DFT results

Calculations on a (11-20) surface slab of ZrWC2 (roughly 9 angstroms thick, using the ordered phase's crystallographic axes, outermost tungsten atoms replaced by niobium) with PBEsol yield a near-Fermi-level density of states (DOS, window half-width ≈ 0.2 eV) of 0.513 states/eV per atom. Calculations on Ti substituting for In (next to 4 Sb) in In2Al2AsSb3 in Pmm2 (25% Ti) with HSE06 yield a total spin magnetic moment of the cell of 1 μ_B and a max. atomic spin moment m_s of 0.940 μ_B. Calculations on the (11-20) surface of L11 CoPt in R-3m (5.3 Å film) with LDA yield a WF of 5.07 eV. With SevenNet-l3i5 (machine-learned potential), we obtain for ordered In0.25Ga0.75P0.5As0.5 (0 1 0) in Cm (4.0 Å thick film) a specific surface energy of 0.49 J/m2. With PBE, we obtain for a neutral Al vacancy (site 1 of 2) in Ga3AlN4 in Cm (32-atom cell, from the pure elements) a ΔE_f of 8.72 eV. Calculations on low cristobalite (silica) with LDA yield a theoretical lowest direct band-gap energy E_dir of 5.580 eV. Measurements on SiO2 (P42/mnm) find an optical gap of 8.75 eV (single crystal, 290 K, optical absorption threshold). Calculations on TiVNb2O8 in Immm with PBEsol yield an atomic volume of 10.9 Å^3/atom. With revPBE, we obtain for ordered YGa0.5In0.5N2 (11-20) in R-3m (8.4 Å thick film) a conduction band minimum below the vacuum level of 2.49 eV.